Calculated properties

Sr5Ag6Te2 [R-3m] was studied in GGA-PBE, where its atomic volume equals 31 Å³ per atom.
Within r²SCAN+rVV10, BiPbAs [P3̄m1] is found to have an atomic volume of 30 Å³ per atom.
ordered NaIn₀.₅Al₀.₅Te₂ [I4̄] was studied in r²SCAN+rVV10, where its atomic volume equals 35 Å³ per atom.
Within r²SCAN+rVV10, PdTl₂Cl₆ [Fm3̄m] is found to have an atomic volume of 25 Å³ per atom.
K2RuPbH6 [Fm-3m] was studied in r²SCAN+rVV10, where its atomic volume equals 13 Å³ per atom.
Within r²SCAN+rVV10, InBiRb₂Br₆ [P1̄] is found to have an atomic volume of 38 Å³ per atom.
In the lab, GaPt2 (Pmma) shows a volume of 14.74 Å³/atom (diffraction). GaPt₂ [Fm3̄m] was studied in r²SCAN, where its atomic volume equals 16 Å³ per atom.
SnCsSiH [P3m1] was studied in HSE, where its atomic volume equals 28 Å³ per atom.
Experiment gives LiF (Fm-3m) a volume of 8.17 Å³/atom (diffraction). Within r²SCAN, LiF [P6₃/mmc] is found to have an atomic volume of 8 Å³ per atom.
Experimentally, SrIn2P2 (P63/mmc) has a volume of 25.86 Å³/atom (90 K, diffraction). SrIn2P2 [R-3m] was studied in r²SCAN, where its atomic volume equals 26 Å³ per atom.
Within r²SCAN, CuTiP [Pnma] is found to have an atomic volume of 13 Å³ per atom.
LuSeF [Pmmn] was studied in r²SCAN+D4, where its atomic volume equals 23 Å³ per atom.